First-principles data

compound  symmetry  case  theory  remark  result  observed
Sr3Al2Ge4(110) surface  C2/m, monoclinic  film 3.9 angstroms in thickness  HSE12  -  calculated Eg^dir 0.750 eV  -
Ga2PSb  I-42d  (110) surface, 4.1 Å film  PBEsol+D3(BJ)  doubtful: the result may owe much to the strain of another method's geometry  calculated Eg^dir 1.734 eV  -
LiNbO2 (lithium niobite)  R3m, rhombohedral  -  DFT-PBEsol  -  calculated Eg^dir 1.701 eV  -
TiSiO4 (titanium orthosilicate)  P-42_1m, tetragonal  (001) slab, film 17.1 angstroms in thickness  revTPSS  -  calculated Eg^dir 1.764 eV  -
HgPH3  P2_1/m, monoclinic  2D sheet, 1L  HISS+SOC  -  calculated Eg^dir 3.199 eV  -
Bi2O3 (bismuth sesquioxide)  Pbcn, orthorhombic  (010) slab, film 7.8 angstroms in thickness  hybrid DFT (HSE06)  -  calculated Eg^dir 3.778 eV  bulk Bi2O3 (β, tetragonal, P-421c): band gap = 2.58 eV
Cs2NH5  Cm, monoclinic  -  DFT-PBEsol  -  calculated Eg^dir 3.000 eV  -
MgCd4O5  -  slab model of the (001) surface, ≈9 Å thick, Cd → Ca substitution at the outermost Cd sites  DFT (LDA)  -  calculated Eg^dir 1.750 eV  -
GaAl3N2P2(11-20) surface  P3m1, trigonal  film 3.5 angstroms in thickness  GAM  -  calculated Eg^dir 2.870 eV  -
NaCd4As3(11-20) surface  R-3m, rhombohedral  film 4.4 angstroms in thickness  hybrid DFT (HSE06)  -  calculated Eg^dir 1.192 eV  -
Cu2InAlSe4  I-42m  -  hybrid DFT (HSE06)  -  calculated Eg^dir 1.214 eV  -
Cs5CuAs2  R-3m, rhombohedral  -  r²SCAN+D3(BJ)-ATM  -  calculated Eg^dir 1.398 eV  -
AuGaBrI3  P1, triclinic  -  TASK  -  calculated Eg^dir 2.993 eV  -
HgGeSe(100) surface  Pmn2_1, orthorhombic  film 7.8 angstroms in thickness  PBEsol+D3(BJ)  -  calculated Eg^dir 0.709 eV  -
Ga2Al2NP3(11-20) surface  P3m1, trigonal  film 5.5 angstroms in thickness  hybrid DFT (HSE06)  -  calculated Eg^dir 2.067 eV  -
YClBr2  C2/m, monoclinic  -  HISS  -  calculated Eg^dir 5.670 eV  -
K2CdGeSe4(100) surface  I-42m, tetragonal  film 4.0 angstroms in thickness  hybrid DFT (HSE06)  -  calculated Eg^dir 3.146 eV  -
stannite Cu2HgSiTe4(100) surface  -  film 6.1 angstroms in thickness  HSE12  -  calculated Eg^dir 1.477 eV  -
Cs5HBr4  I4/mmm, tetragonal  -  HISS+SOC  -  calculated Eg^dir 4.261 eV; hole effective mass (harmonic mean over directions) 2.150 m₀  -
PbCd2Se3(010) surface  C2/c, monoclinic  film 18.5 angstroms in thickness  r²SCAN+rVV10  -  calculated Eg^dir 1.023 eV  -
KAg2SbSe4(100) surface  I-42m, tetragonal  film 17.5 angstroms in thickness  hybrid DFT (HSE06)  doubtful: the cells may differ in a second way, such as a distortion that only some of them made, so their differences needn't come from the stated change  calculated Eg^dir 1.375 eV  -
ScBi3O6  P2_1/c, monoclinic  -  DFT (LDA)  -  calculated Eg^dir 2.376 eV  -
FrCuO2  Cmcm, orthorhombic  -  hybrid DFT (HSE06)  -  calculated Eg^dir 3.266 eV; hole effective mass (harmonic mean over directions) 2.906 m₀  -
ilmenite-type zinc tin trioxide(10-11) surface  -  film 8.7 angstroms in thickness  DFT (r2SCAN)  -  calculated Eg^dir 1.821 eV  bulk ZnSnO3 (R-3): band gap = 3.7 eV (powder, optical absorption)
Pt3TiTeSe7  Cm, monoclinic  2D sheet, 2L  r²SCAN+rVV10  -  calculated Eg^dir 0.591 eV  -
Mg2GeO4 (magnesium orthogermanate)  Fddd, orthorhombic  (001) slab, film 13.5 angstroms in thickness  HISS  -  calculated Eg^dir 5.654 eV  Mg2GeO4 (spinel, Fd-3m): optical gap = 5.1 eV (film, spectroscopic ellipsometry)
InSbSe  Pm, monoclinic  -  rVV10  -  calculated Eg^dir 0.943 eV  -
Zn2SeTe  I-42d  (110) surface, 10.4 Å film  r²SCAN+rVV10  -  calculated Eg^dir 2.229 eV  bulk ZnSe0.5Te0.5 (alloy, F-43m): band gap = 2.3 eV
Mg2ZnO3(010) surface  Cmmm, orthorhombic  film 19.1 angstroms in thickness  hybrid DFT (HSE06)  -  calculated Eg^dir 4.609 eV  -
LaTaN2O  P21/m  (010) surface, 3.9 Å film  DFT-PBEsol  -  calculated Eg^dir 2.844 eV  bulk LaTaN2O (alloy, Imma): band gap = 2.0 eV (optical measurement)
tetragonal bismuth(III) oxybromide  P4/nmm, tetragonal  -  GW (G0W0 from r²SCAN)  -  calculated Eg^dir 3.888 eV  smallest direct gap = 3.0 eV (293 K, optical absorption)
imiterite (Ag2HgS2)  P2_1/c, monoclinic  (010) slab, film 3.9 angstroms in thickness  DFT (r2SCAN)  -  calculated Eg^dir 1.890 eV  -